DFT results

crystal  symmetry  system  functional  remark  result  observed
Ge2Ni3PdSi2  Pm  +0.8% biaxial strain in the (100) plane  DFT (LDA)  doubtful  elastic strain energy 1.495 meV/atom  -
Fe4N  Pm-3m  -  DFT-PBEsol  -  average volume per atom 10.0 Å^3/atom  Fe4N (P-43m): volume = 10.89 Å³/atom (diffraction)
HfO6Pb2Ti  P4mm  +0.75% biaxial strain in the (100) plane  DFT-PBE  -  reciprocal of the direction-averaged inverse hole effective mass 0.572 m_e; elastic strain energy 0.753 meV/atom; average in-plane stress (tensile positive) 1.402 GPa  -
CaLiSb  P4/nmm  +2% biaxial strain in the (001) plane  DFT-PBEsol  -  average volume per atom 24.8 Å^3/atom  -